MACE-MPA-0 (machine-learned potential) run on monoclinic Ti4CN3 in C2/m, (001) in-plane biaxial strain of +2.25% finished: mean atomic volume = 10.0 Å3/atom
GGA-PBEsol run on Hf3Ti3N4 in R32, at 4 GPa finished: mean atomic volume = 12.1 Å3/atom
PET-MAD-S 1.6 (machine-learned potential) run on monoclinic GaAl5As6 in Cm finished: mean atomic volume = 22.9 Å3/atom
EAM (force field) run on trigonal Ag2PdAl in P3m1, at 2.5 gigapascals (remark: doubtful: it relaxed to a cell whose proportions differ from the given one's by over 8%) finished: mean atomic volume = 16.1 Å3/atom
r²SCAN run on orthorhombic WSnO4 finished: mean atomic volume = 13.8 Å3/atom; vs lab value: volume 13.65 Å³/atom (diffraction)
GGA-PBE run on CrMn2BSi in I4/mcm finished: mean atomic volume = 11.2 Å3/atom
PET-OMat-S+D3(BJ) (machine-learned potential) run on trigonal In2GaAsSb2 in P3m1, at 1.5 gigapascals finished: mean atomic volume = 29.9 Å3/atom
LDA run on MgO finished: mean atomic volume = 9.2 Å3/atom; vs lab value: volume 9.31 Å³/atom (296 K, diffraction)
GGA-PBE run on rhombohedral LaYAl2O6 in R32, -2.4% axial strain in the [0001] direction finished: mean atomic volume = 10.6 Å3/atom
PET-MAD-S 1.6 (machine-learned potential) run on hexagonal AuCd in P-6m2 (remark: doubtful: it relaxed to a cell whose proportions differ from the given one's by over 8%) finished: mean atomic volume = 19.3 Å3/atom; vs lab value: AuCd (Pm-3m): volume 18.30 Å³/atom (diffraction)
MACE-MPA-0 (machine-learned potential) run on hexagonal NbFe6Ge6 in P6/mmm finished: mean atomic volume = 13.7 Å3/atom; vs lab value: volume 13.40 Å³/atom (diffraction)
GFN1-xTB (tight binding) run on rhombohedral Ga5Al2SbAs6 in R3m, at 2 gigapascals finished: mean atomic volume = 23.2 Å3/atom
GGA-PBE run on Ti2HfCN2 in P3m1, -1% biaxial strain in the (0001) plane finished: mean atomic volume = 10.5 Å3/atom
PBE+D3(BJ) run on hexagonal TiReSe4 in P-6m2, at 1.5 gigapascals finished: mean atomic volume = 19.7 Å3/atom
LDA run on trigonal RuRhCo2 in P3m1 finished: mean atomic volume = 11.8 Å3/atom
PET-MAD-S 1.6+D3(BJ) (machine-learned potential) run on monoclinic InSbSeTe2 in Cm finished: mean atomic volume = 30.2 Å3/atom
LDA run on monoclinic PbSi3C2Ge2 in Cm finished: mean atomic volume = 17.7 Å3/atom
r²SCAN run on AlN in Fm-3m, +0.8% biaxial strain in the (111) plane finished: mean atomic volume = 8.3 Å3/atom; vs lab value: unstrained AlN (P63mc): volume 10.43 Å³/atom (diffraction)
GGA-PBE run on orthorhombic FeIrP in Amm2, (001) in-plane biaxial strain of -3% finished: mean atomic volume = 12.6 Å3/atom
GGA-PBE run on rhombohedral Al2S3 in R-3c, (0001) in-plane biaxial strain of +1% finished: mean atomic volume = 17.8 Å3/atom
PET-OMat-S (machine-learned potential) run on orthorhombic ordered Sc0.4In0.2Al0.4N in Immm finished: mean atomic volume = 10.8 Å3/atom
PET-OMat-S (machine-learned potential) run on CrNbO4 in I-4m2, +2% biaxial strain in the (001) plane finished: mean atomic volume = 12.9 Å3/atom
GGA-PBEsol run on rhombohedral V2O5 in R-3m (remark: doubtful: it relaxed to a cell whose proportions differ from the given one's by over 8%) finished: mean atomic volume = 15.3 Å3/atom; vs lab value: V2O5 (Pmmn): volume 12.80 Å³/atom (292 K, diffraction)
PET-OMat-S (machine-learned potential) run on rhombohedral ordered GaAs0.4Sb0.6 in R3m finished: mean atomic volume = 27.5 Å3/atom
SevenNet-0 (machine-learned potential) run on kesterite Cu2ZnSnS4, -0.75% axial strain in the [001] direction finished: mean atomic volume = 20.3 Å3/atom; vs lab value: unstrained Cu2ZnSnS4 (I-4): volume 20.02 Å³/atom (293 K, diffraction)
SevenNet-0 (machine-learned potential) run on tetragonal Pb2TiNbO6 in P4/mmm finished: mean atomic volume = 13.3 Å3/atom
PET-OMat-S (machine-learned potential) run on ZnGeN2 in R3m finished: mean atomic volume = 11.9 Å3/atom; vs lab value: ZnGeN2 (Pna21): volume 11.40 Å³/atom (diffraction)
SevenNet-0 (machine-learned potential) run on monoclinic LaYTa2O8 in C2 finished: mean atomic volume = 13.4 Å3/atom
revPBE+D3(BJ) run on tetragonal MgSnS2 in P4/mmm finished: mean atomic volume = 20.8 Å3/atom
GGA-PBE run on cubic TiGe in F-43m finished: mean atomic volume = 25.2 Å3/atom
GGA-PBE run on trigonal Fe5Pd in P-3m1 finished: mean atomic volume = 12.7 Å3/atom
GGA-PBE run on trigonal Al3P2As in P3m1, +1% axial strain in the [0001] direction finished: mean atomic volume = 21.9 Å3/atom